DFT results

HfY2MgO6 (P21/c), nitrogen substitutional on oxygen (N_O) (site 3 of 3), sublattice concentration 1/24
functional: r2SCAN0
remark: doubtful
calculated largest energy gap near the Fermi level: 3.924 eV

zincblende MgSe
functional: DFT-r2SCAN
calculated largest energy gap near the Fermi level: 3.334 eV
calculated gap between the highest occupied and lowest unoccupied levels: 3.334 eV
experiment: band gap 4.05 eV (zinc blende, 300 K)

Zn2CdMgO4 (P2/m), neutral vacancy on the oxygen sublattice (V_O) (next to 1 Cd, 2 Mg and 3 Zn), supercell of 32 atoms
functional: DFT-HSE06
calculated largest energy gap near the Fermi level: 2.062 eV
calculated gap between the highest occupied and lowest unoccupied levels: 2.062 eV

GaInN2 (Amm2), neutral indium-on-gallium antisite (In_Ga) (site 1 of 2), supercell of 32 atoms
functional: DFT (LDA)
calculated largest energy gap near the Fermi level: 0.329 eV
calculated gap between the highest occupied and lowest unoccupied levels: 0.329 eV
experiment: In0.5Ga0.5N (alloy, wurtzite, P63mc): band gap 1.75 eV (film, 295 K, optical absorption)

rhombohedral NiMnLa2O6 (R-3)
functional: DFT-PBEsol
calculated largest energy gap near the Fermi level: 0.472 eV
calculated gap between the highest occupied and lowest unoccupied levels: 0.472 eV
experiment: NiMnLa2O6 (monoclinic B-site ordered double perovskite, P21/c): band gap 1.42 eV (ceramic, UV-visible absorption)

IrAsTe (P21/c), neutral iridium self-interstitial (Ir_i), supercell of 24 atoms
functional: DFT-HSE06
calculated largest energy gap near the Fermi level: 0.407 eV
calculated gap between the highest occupied and lowest unoccupied levels: 0.000 eV

Tl3SCl (C2/m), neutral Tl vacancy (next to 3 Cl and 1 S), 30-atom cell
functional: DFT-HSE06
calculated largest energy gap near the Fermi level: 0.617 eV
calculated gap between the highest occupied and lowest unoccupied levels: 0.000 eV

AlGa2InP4 (Amm2), antimony substitutional on phosphorus (Sb_P) (site 6 of 6), sublattice concentration 1/16
functional: TASK
calculated largest energy gap near the Fermi level: 2.067 eV
calculated gap between the highest occupied and lowest unoccupied levels: 2.067 eV

GaBNP (Pmc21), Si substituting for B, 1 in 8
functional: r2SCAN+D3(BJ)
calculated largest energy gap near the Fermi level: 0.381 eV
calculated gap between the highest occupied and lowest unoccupied levels: 0.000 eV

SnCdNa2Cl6 (R3), iodine substitutional on chlorine (I_Cl) (site 1 of 2), sublattice concentration 1/24
functional: DFT-HSE06
calculated largest energy gap near the Fermi level: 3.587 eV
calculated gap between the highest occupied and lowest unoccupied levels: 3.587 eV

Zr2TiNi4Sb4 (I-42m), neutral Ti-on-Zr antisite, 33-atom cell
functional: DFT-HSE06
calculated largest energy gap near the Fermi level: 0.725 eV
calculated gap between the highest occupied and lowest unoccupied levels: 0.725 eV

Zn2CdSSe2 (I-4m2), bismuth substitutional on selenium (Bi_Se), sublattice concentration 1/10
functional: DD-r2SCANH
calculated largest energy gap near the Fermi level: 1.290 eV
calculated gap between the highest occupied and lowest unoccupied levels: 1.290 eV
cell spin magnetic moment: 1 Bohr magnetons
max. atomic spin moment ms: 0.251 Bohr magnetons

Sn2Hf2S3Se5 (P3m1)
functional: HSE06+D3(BJ)
calculated largest energy gap near the Fermi level: 1.126 eV
calculated gap between the highest occupied and lowest unoccupied levels: 1.126 eV

Cd4S3Te (Pm), neutral S-on-Te antisite, 32-atom cell
functional: AM05
calculated largest energy gap near the Fermi level: 0.686 eV
calculated gap between the highest occupied and lowest unoccupied levels: 0.686 eV

Rh2O3 (Pbcn), P substituting for O (site 1 of 2), 1 in 24
functional: DFT-PBEsol
remark: doubtful: the moment doesn't fit the electron count, so bands are partly filled on this k-mesh
calculated largest energy gap near the Fermi level: 0.261 eV
calculated gap between the highest occupied and lowest unoccupied levels: 0.000 eV
experiment: undoped Rh2O3 (I, R-3c): band gap 1.4 eV

alpha-PbO2 (Pbcn), hydrogen substitutional on oxygen (H_O), sublattice concentration 1/16
functional: DFT-PBEsol
calculated largest energy gap near the Fermi level: 0.320 eV
calculated gap between the highest occupied and lowest unoccupied levels: 0.000 eV
experiment: undoped PbO2 (β, P42/mnm): optical gap 1.7 eV